Simulation summary

GeSi3C4 (Cm) was studied in DFT-PBEsol, where its density of states within about 0.2 eV of the Fermi energy equals 0.164 states/eV per atom. Within PBE+D3(BJ), WS3 (Pm-3m) is found to have an atomic volume of 25.1 Å³/atom. trigonal C$_3$Ge$_3$Sn$_2$ (P3m1) (+1.2% strain applied along the [0001] axis) was studied in rev-vdW-DF2, where its lattice parameter a equals 3.002 Å, its lattice parameter c equals 16.99 Å, its calculated density equals 6.153 g cm⁻³, its mean nearest-neighbor separation equals 2.067 Å, its shortest Sn nearest-neighbour distance equals 2.221 Å and its maximum first-shell bond length around tin equals 3.002 Å. Within DFT-PBE, tetragonal AuPb$_4$Pd (I422) (+2.4% biaxial strain parallel to (001)) is found to have an atomic volume of 26.1 Å³/atom. tetragonal niobium pentafluoride (I4/m) (same cell size and shape as BiF$_5$) was studied in PBE+D3(BJ), where its lowest Γ-point phonon frequency excluding acoustic modes (imaginary reported as negative) equals -257.0 cm-1, its average ε$_∞$ equals 2.320, its zero-frequency electronic refractive index (directional average) equals 1.523 and its extraordinary minus ordinary refractive index equals 0.035. Within DFT-PBE, rhombohedral potassium sodium niobate (R3m) (shear strain of +2.4% between the [0001] and [1$\bar{1}$00] directions) is found to have an electron effective mass of 0.70 m0. Within DFT-PBEsol, La4YLuO9 (Cm) (+1% biaxial strain in the (100) plane) is found to have a strain energy of 0.888 meV per atom and an average in-plane stress (tensile positive) of 1.073 GPa. In the lab, unstrained GaTi3 (P63/mmc) shows a volume of 16.54 Å³/atom (diffraction). Within DFT-r2SCAN, D019 GaTi$_3$ (P6$_3$/mmc) (+1.5% strain applied along the [11$\bar{2}$0] axis) is found to have an atomic volume of 16.2 Å³/atom. Within PBE0@PBE, monoclinic Al$_2$GaInSb$_4$ (Pm) (uniaxial [001] strain of -1.5%, laterally clamped) is found to have a theoretical bandgap energy of 1.42 eV. Within PET-OMat-S+D3(BJ) (machine-learned potential), rhombohedral AsSSbTe$_2$ (R3m) is found to have an E$_{form}$ of -0.14 eV atom⁻¹. Within PET-MAD-S 1.6 (machine-learned potential), orthorhombic HfMgZr$_2$ (Pmm2) is found to have a bulk modulus B of 70 GPa. Within PET-MAD-S 1.6 (machine-learned potential), trigonal AgAl$_2$Cu (P$\bar{3}$m1) is found to have an atomic volume of 17.3 Å³/atom. Within rigid-ion Morse (force field), Ruddlesden-Popper strontium orthotitanate (I4/mmm) is found to have a bulk modulus B of 118 GPa. Experimentally, unstrained WMoS4 (alloy, P63/mmc) has a band gap of 1.4 eV (photoluminescence at ambient conditions). WMoS4 (P-6m2) (+1.5% uniaxial strain along [0001]) was studied in GW (G₀W₀@LDA), where its theoretical bandgap energy equals 1.44 eV. When SrTiO3 (Pm-3m) is measured, the volume is 11.91 Å³/atom (diffraction). cubic perovskite strontium titanate was studied in RPBE, where its atomic volume equals 12.6 Å³/atom. Within AM05, Au3Ag2Cu7 (P-4m2) is found to have a theoretical bandgap energy of 0.00 eV.